Simulation summary

zirconium tritelluride [No. 11] by rev-vdW-DF2 -> volume 29.1 Å³/atom [experiment: volume = 28.95 Å³/atom (293 K, diffraction)]
KCaV2F9 [C2221] by r²SCAN+U -> largest longitudinal piezoelectric strain coefficient 0.96 pC/N, largest longitudinal piezoelectric stress coefficient 0.03 C/m², largest transverse coefficient e31,f of a clamped film 0.12 C/m², hydrostatic piezoelectric coefficient 0.0 pC/N
ZnLa2O4 [No. 64] by r²SCAN+rVV10 -> change of the mean refractive index with pressure 1.77 10⁻³ per GPa, largest stress-optic coefficient 4.10 per TPa, largest acousto-optic figure of merit for longitudinal sound 1.02 10⁻¹⁵ s³/kg, largest Brillouin figure n⁷p²/ρv 63.0 10⁻⁹ m² s/kg
CrInF6 [No. 148] by r²SCAN+U -> shear modulus 32 GPa, Young's modulus 70 GPa
ZnNi4La2Si3 [No. 99] by r2SCAN meta-GGA -> shear modulus 46 GPa, Young's modulus 120 GPa
ferropseudobrookite (iron dititanate), temperature: 300, mass of: O, mass: 4.9 by Boltzmann equation in r²SCAN+U, with O's mass set to 4.9 (remark: without scattering by spins) -> lattice thermal conductivity along b at 300 K by the Boltzmann equation in r2SCAN+U, with one element's mass changed 11.24 W/(m K), lattice thermal conductivity along c at 300 K by the Boltzmann equation in r2SCAN+U, with one element's mass changed 12.29 W/(m K)
wurtz-stannite HgCu2SiS4 by HSE06 hybrid DFT -> calculated least direct gap 1.68 eV
Ta5Se2 [No. 139] by Eliashberg theory (on r²SCAN's linear response, with PBEsol's spin-orbit correction) -> Sommerfeld coefficient γ in r2SCAN, with any correction for spin-orbit coupling 20.84 mJ/(mol K²), superconducting temperature by anisotropic Eliashberg theory in r2SCAN, with any correction for spin-orbit coupling 5.8 K, electron-phonon coupling λ 0.77, superconducting temperature by isotropic Eliashberg theory in r2SCAN, with any correction for spin-orbit coupling 4.4 K, spread of the superconducting gap over the Fermi surface in r2SCAN, with any correction for spin-orbit coupling 74 %, London penetration depth without defects in r2SCAN, with any correction for spin-orbit coupling 80 nm
MgBr2 [Ibam] by HSE06+D3 -> calculated band gap 5.35 eV [experiment: MgBr2 (P-3m1): band gap = 8.2 eV]
Tl3BO3 [P63/m] by r²SCAN+rVV10 -> bulk modulus 29 GPa
Ga4Au4K [No. 137] by r²SCAN+rVV10 -> calculated band gap 0.00 eV
Bi5O2S5 [No. 12] by G₀W₀@r²SCAN -> narrowing of the bands at the Fermi level by G0W0 from r2SCAN -6 %, occupied bandwidth by G0W0 from r2SCAN 0.76 eV, quasiparticle weight Z at the Fermi level by G0W0 from r2SCAN 0.709
ordered Zr0.5Ti0.5Te2 [No. 10] by vdW-DF3-opt2 -> formation energy -0.79 eV/atom
GaZn2CuTe4 [No. 121] by r2SCAN meta-GGA -> magnetic moment 0.00 μB/atom
CuAs [No. 194] by linear response in PBEsol -> electron-phonon coupling λ 0.72
Tb7Cu3Te12 [P31m] by r2SCAN meta-GGA (remark: 4f moments left out) -> magnetic moment 0.00 μB/atom